Simulation summary

r2SCAN meta-GGA predicts that La7PtNb24O72 (P1) has a heat of formation of -3.0 eV atom⁻¹. the study of doping limits (r²SCAN, against HSE06's band edges) predicts that SrCu2GeSe4 (Ama2) has an n-type Fermi-level limit below E_C of 0.87 eV and a p-type doping limit relative to the valence band maximum of -0.03 eV. r²SCAN+rVV10 predicts that a neutral Ag vacancy in Ag2HgSnTeSe3 (Cm) (Ag-rich) has an E_f of 0.5 eV. r2SCAN meta-GGA gives Er5S7 (C2/m) (remark: 4f moments left out) a total magnetic moment per atom of 0.0 Bohr magnetons per atom. r²SCAN+rVV10 predicts that the (211) facet of Ba3Nb4O12 (Im-3m) has an E_surf of 1.4 J/m^2. r²SCAN+rVV10 predicts that La10Sn3Sb3 (P-62m) has a mass density of 6.54 g/cm³, an energy above the lowest-energy combination of other phases of 10 meV atom⁻¹, a crystal binding energy relative to isolated atoms of 4.83 eV atom⁻¹ and a DOS at E_F of 0.65 per eV per atom. r2SCAN meta-GGA predicts that Cd24Zn7RuO32 (Cm) has a mass density of 6.45 g/cm³, an energy above the lowest-energy combination of other phases of 92 meV atom⁻¹, a crystal binding energy relative to isolated atoms of 3.32 eV atom⁻¹ and a DOS at E_F of 0.03 per eV per atom. HSE06 hybrid DFT predicts that K2AsP2 (Fddd) has a calculated bandgap of 1.5 eV. r²SCAN+rVV10 predicts that AgSb2F12 (P-1) has a shear elastic modulus of 11 GPa and a Young modulus of 28 GPa. r²SCAN+rVV10 gives Ca3Ga2Si3O12 garnet a V/N of 11 Å^3/atom. When it is measured, the volume is 10.85 Å³/atom (diffraction). r2SCAN meta-GGA predicts that Sc4Ag3Zn (P4/mmm) has a total magnetic moment per atom of 0.0 Bohr magnetons per atom. RPBE predicts that the (101) facet of ScIrAl (Pnma) (slab: large) has a DFT-RPBE adsorption energy E_ads of H of -0.553 eV, a CO adsorption energy (RPBE) of -1.80 eV and a ΔE_H* − ΔE_CO* from RPBE of 1.25 eV.